Sc4Se (space group Cmce) | r2SCAN+rVV10 (remark: doubtful: it includes the strain energy of another functional's geometry) | ΔH_f -0.6 eV per atom
tetragonal GeLa2Lu2OSi (space group No. 107) | HSE06 | density of states within about 0.4 eV of the Fermi energy 0.595 states/eV per atom
hexagonal PSc (space group No. 194), wurtzite starting geometry | RPA@r2SCAN | ΔH_f -1.4 eV per atom [measured: PSc (Fm-3m): formation enthalpy -343 kJ/mol (298 K, Knudsen effusion at 1767-2209 K)]
ScZr2Au3Al3 (space group Amm2), -1% biaxial strain in the (001) plane | r2SCAN-L | volume per atom 18 Å3/atom
trigonal Al2As3Bi3Ga4 (space group No. 156) | PBEsol | polycrystalline shear modulus in the Voigt-Reuss-Hill approximation 25.14 GPa | polycrystalline Young's modulus (Hill) 65.00 GPa | elastic stiffness coefficient c11 87.95 GPa | elastic stiffness coefficient c12 39.14 GPa | elastic stiffness coefficient c13 29.19 GPa | elastic stiffness coefficient c33 99.74 GPa
Ca2BiNbO6 (space group C2/m), -3% uniaxial strain along [010], other dimensions held | PBEsol (remark: doubtful) | electron effective mass m* 0.47 m_0
trigonal ordered SnZnSe1.75Te0.25 (space group No. 156) | MS-PBEl (remark: doubtful: it includes the strain energy of another functional's geometry) | ΔH_f -0.4 eV per atom
SrRhO6I (space group P312) | PBEsol | harmonic mean of the directional hole effective masses 2.672 m_0